DFT results

HSE06 run on La2PdZn (Amm2) finished: calculated bandgap = 0.00 eV
HSE06 run on Mg2 Pb3 S5 (R-3m), keeping the Pb3Cd2S5 lattice finished: calculated bandgap = 1.29 eV
PBEsol run on Co2 Mg2 Y1 (I4/mmm) finished: calculated bandgap = 0.00 eV
HSE06 run on KLaS2 (R-3m), +3% uniaxial strain along [1-100], other dimensions held finished: calculated bandgap = 3.54 eV [lab value: KLaS2 (R-3m): optical gap = 3.82 eV (at room temperature, from the photoluminescence excitation spectrum, on a lightly Eu-doped single crystal)]
HSE06 run on In8 Pb1 Sn1 (C2/m), -0.8% (010) biaxial strain finished: calculated bandgap = 0.00 eV
AM05 run on Li1 Mg1 Y2 (P4mm) finished: calculated bandgap = 0.00 eV
LDA run on ordered Sn0.2Ge0.8S0.2Se0.8 (R3m), -3% axial strain along [0001] at fixed cross-section (remark: doubtful: it relaxed to a cell whose proportions differ from the given one's by over 8%) finished: calculated bandgap = 0.28 eV
HSE06 run on GaNbO4 (C2/m) finished: calculated bandgap = 5.21 eV